First-principles data

SrMoF6 [P312] (+1.6% biaxial strain in the (11-20) plane, other dimensions held) was studied in GGA-PBEsol, where its net magnetic moment μ equals 0.2 μB/atom.

CuLaS2 [P3m1] (shear strain of +2.25% between the [0001] and [1-100] directions) was studied in r²SCAN, where its lowest ω_opt(Γ) (< 0 if imaginary) equals 50.32 cm⁻¹.

Within GGA-PBEsol, Cs2MnCl5Br [I4mm] (remark: without LO-TO splitting) is found to have a maximum zone-center phonon frequency (no LO-TO splitting) of 336 cm⁻¹.

SiSe2 [Ibam] was studied in HSE, where its mass density equals 3.434 g/cm³, its average distance from each atom to its closest neighbor equals 2.276 Å, its unit-cell edge length a equals 6.407 Å, its lattice parameter b equals 14.11 Å, its c-axis lattice parameter equals 11.95 Å and its ⟨dNN⟩ (Se site, 2-fold coordination) equals 2.293 Å. In the lab, SiSe2 (phase not stated) shows a density of 3.665 g/cm³.

Ge2C3 [I-4m2] (on the lattice of Si2C3) was studied in r²SCAN, where its calculated E_gap equals 1.0 eV.

SSnY2 [R-3m] was studied in HSE, where its V/N equals 25 Å^3/atom.

CdLi4N2 [R-3m] was studied in r²SCAN, where its orientationally averaged effective hole mass (harmonic average) equals 1.173 m₀.

GeSi2Sn3 [Imm2] was studied in PET-OMat-S+D3(BJ) (machine-learned potential), where its lowest ω_opt(Γ) (< 0 if imaginary) equals 57.66 cm⁻¹.

La3Sb2Se [P-3m1] was studied in HSE12s+SOC, where its calculated E_gap equals 0.0 eV.

Within HISS, Lu3SSb2 [P-3m1] (using the Sc3Sb2S cell parameters) is found to have a calculated E_gap of 0.0 eV.

GePb2Te3 [P-3m1] (pressurized to 2 GPa) was studied in LDA, where its lowest ω_opt(Γ) (< 0 if imaginary) equals 19.98 cm⁻¹.

Within LAK, Mo6Ta2Ti [P-31m] is found to have a formation energy from the elements of -0.1 eV/atom.

Pd8Te [I4/mmm] (under uniaxial strain of -1% in the [001] direction) was studied in optB88-vdW, where its calculated E_gap equals 0.0 eV.

Within r²SCAN, β-MnNi (under uniaxial strain of +3% in the [111] direction) is found to have a V/N of 13 Å^3/atom. In the lab, unstrained MnNi (Pm-3m) shows a volume of 13.23 Å³/atom (diffraction).

Within MN15, CdHg4MgTe6 [P3m1] (under biaxial strain of +1.5% in the (0001) plane, other dimensions fixed) is found to have a calculated E_gap of 1.1 eV.

Within GGA-PBEsol, In2S4Sr [I422] (remark: without LO-TO splitting) is found to have a maximum zone-center phonon frequency (no LO-TO splitting) of 348 cm⁻¹.

C2Hf4SbTe [P-6m2] was studied in GGA-PBEsol, where its electron-phonon resistivity at 300 K equals 25 micro-ohm cm.

Within HSE, HgS5Zn4 [R3m] is found to have a calculated E_gap of 2.0 eV.

InGa2Sb2P [Cmc21] was studied in GGA-PBEsol, where its bulk modulus K equals 55 GPa.

Within r²SCAN, NaScTe2 [P63/mmc] is found to have a formation energy from the elements of -1.4 eV/atom.

BN [Fmm2] (at 1.5 GPa) was studied in LDA, where its calculated direct band gap equals 4.414 eV. As measured, BN (hexagonal (layered), P63/mmc) has a smallest direct gap of 6.42 eV (film, 300 K, photocurrent excitation spectroscopy).

Within GGA-PBEsol, BaSrC2O6 [P21/m] (remark: doubtful) is found to have an orientationally averaged effective hole mass (harmonic average) of 2.721 m₀.

F4In2Sn [I4/mmm] was studied in rVV10, where its bulk modulus K equals 29 GPa.

Ba2S3Se5Sr2Ti2 [P1] was studied in LDA, where its electron effective mass m* equals 1.67 m₀.